Task: estimate the MACE-MPA-0 (machine-learned potential) result for RuCeSi (P4/nmm).
Answer: cell volume per atom 20.0 Å³/atom
When it is measured, the volume is 20.24 Å³/atom (diffraction).